Simulation summary

DFT-PBE gives tetragonal In2Zn [No. 140] a calculated band gap Eg of 0.0 eV. PET-OMAD-S+D3(BJ) (machine-learned potential) gives tetragonal Al2PAs [No. 115] an elastic stiffness constant C44 of 50.71 GPa, a Poisson's ratio from the Hill-averaged bulk and shear moduli of 0.293, a HV (empirical estimate) of 5.764 GPa, a polycrystalline longitudinal sound velocity of 6.436 km s⁻¹, a polycrystalline shear wave velocity of 3.481 km s⁻¹ and a θD from the mean sound velocity of 418.8 K. PET-MAD-S 1.6 (machine-learned potential) gives Ta2CSi [Pmmn] an E_f of -0.4 eV atom⁻¹. DFT-PBE predicts that tetragonal Al3Cu2Pt [No. 123] (+3.38% [001]/[100] shear strain) has a calculated band gap Eg of 0.0 eV. PET-MAD-S 1.6 (machine-learned potential) gives trigonal Bi2Pt [No. 157] (-2% (0001) biaxial strain) a strain energy of 5.120 meV atom⁻¹ and an average in-plane stress (tensile positive) of -1.587 GPa. DFT-PBE predicts that NiCuAl3 [P-3m1] has a mean density of states in a window of roughly ±0.2 eV centred on EF of 0.191 states/eV per atom. GLLB-SC predicts that cubic Sn3N4 [No. 220] has a CBM effective mass of 0.13 m_0. r²SCAN+rVV10 gives ZnSnO2 [P4mm] a hole effective mass mh* harmonically averaged over directions of 1.146 m_0. DFT-r2SCAN gives orthorhombic ZrTaCN [No. 25] (P = 4 GPa) a mean density of states in a window of roughly ±0.2 eV centred on EF of 0.723 states/eV per atom and an average electron speed at the Fermi level of 3.156 10⁵ m/s. DFT-PBE predicts that trigonal TaTiHfN3 [No. 164] (P-3m1 configuration, 33% heteroatomic pairs) has a mean density of states in a window of roughly ±0.4 eV centred on EF of 0.376 states/eV per atom. GFN1-xTB (tight binding) gives trigonal WSSe [No. 164] (uniaxially strained by -1% along [11-20]) a calculated band gap Eg of 1.4 eV. In the lab, WSSe (P3m1) shows an optical gap of 1.89 eV (film, 1 layer, 4 K, reflectance contrast and photoluminescence). MACE-MPA-0+D3(BJ) (machine-learned potential) predicts that PI3 [R-3] (-1.5% uniaxial strain along [1-100]) (remark: doubtful: this method may have relaxed the cell to another structure than the given one) has a strain energy of 0.974 meV atom⁻¹ and a longitudinal stress in uniaxial tension (+) or compression (−) of -0.643 GPa. DFT (LDA) gives tetragonal Al2BiScO6 [No. 123] a lowest q = 0 optical phonon frequency ν_opt (minus sign if imaginary) of -258.2 1/cm. DFT-PBE predicts that BiTaTe4 [R-3m] has an E_f of -0.1 eV atom⁻¹. DFT-r2SCAN predicts that rhombohedral Mn3TeO6 [No. 148] (-1.5% (11-20) biaxial strain) (remark: not the ground state) has a magnetization M of 1.5 μB per atom. DFT-PBEsol predicts that trigonal AlInCu2O4 [No. 164] (+0.8% (0001) biaxial strain) has a lattice parameter along the a axis of 3.093 Å, a cell length c of 11.49 Å, a volumetric mass density of 5.805 g cm⁻³, an average nearest-neighbor distance ⟨dNN⟩ of 1.894 Å, a shortest Al–X distance (X in the first shell) of 1.998 Å and a distance from Al to its farthest first-shell neighbor of 1.998 Å.